{"formula": "NaSrBi intermetallic", "case": "(10-10)-oriented slab, slab thickness of about 7 Å, surface indexed in the ordered cell", "xc": "LDA", "calculated Eg^dir [eV]": 0.158}
{"formula": "indium aluminum phosphide (InAl2P3)", "sg": "No. 9", "case": "(010) face, 11.9 Å thick", "xc": "HSE06", "calculated Eg^dir [eV]": 2.401}
{"formula": "Ag2GeTe3", "sg": "Cc", "case": "(010) surface, 13.3 Å film", "xc": "HSEsol+SOC", "calculated Eg^dir [eV]": 0.760}
{"formula": "Al2GeTe(110) slab", "sg": "No. 122", "case": "10.5 Å thick", "xc": "HSE06", "calculated Eg^dir [eV]": 1.333}
{"formula": "francium lead antimonide (FrPbSb)", "sg": "No. 12", "case": "(110) face, 8.6 Å thick", "xc": "PBEsol", "calculated Eg^dir [eV]": 0.455}
{"formula": "cesium potassium bromide (CsK2Br3)", "sg": "No. 71", "xc": "HSE06", "calculated Eg^dir [eV]": 5.397}
{"formula": "Cd3S2Se(10-10) slab", "sg": "No. 186", "case": "7.3 Å thick", "xc": "HSE12s", "calculated Eg^dir [eV]": 2.383}
{"formula": "indium hafnium oxide (In2HfO5)", "sg": "No. 63", "case": "(001) face, 5.4 Å thick", "xc": "HSE06", "calculated Eg^dir [eV]": 2.882}
{"formula": "Mg2HgZnTe4", "sg": "P3m1", "xc": "HSEsol", "calculated Eg^dir [eV]": 1.251}
{"formula": "strontium indium oxide (Sr2In2O5)", "sg": "No. 12", "case": "(100) face, 4.8 Å thick", "xc": "r2SCAN", "calculated Eg^dir [eV]": 2.136}
{"formula": "Hf3ZrSe6Te2", "sg": "No. 8", "xc": "HISS+SOC", "calculated Eg^dir [eV]": 0.479}
{"formula": "In3GaSe3S", "sg": "Pmc21", "case": "sheet, 2 layers", "xc": "r2SCAN+D4", "calculated Eg^dir [eV]": 1.630}
{"formula": "cesium zinc arsenide (CsZnAs)", "sg": "No. 187", "case": "(11-20) face, 6.3 Å thick", "xc": "vdW-DF3-opt1", "calculated Eg^dir [eV]": 0.966}
{"formula": "Ti2Pt3Se10", "sg": "C2/m", "case": "sheet, 1 layer", "xc": "HSE12", "calculated Eg^dir [eV]": 1.055}
{"formula": "ZrSn3S7Se", "sg": "No. 6", "xc": "HSE06+D3", "calculated Eg^dir [eV]": 1.621}
{"formula": "CuP2BiSe6", "sg": "R-3", "xc": "r2SCAN+rVV10", "calculated Eg^dir [eV]": 1.708, "experiment": "CuP2BiSe6 (P-31c): band gap = 1.2 eV (powder, 295 K, diffuse reflectance)"}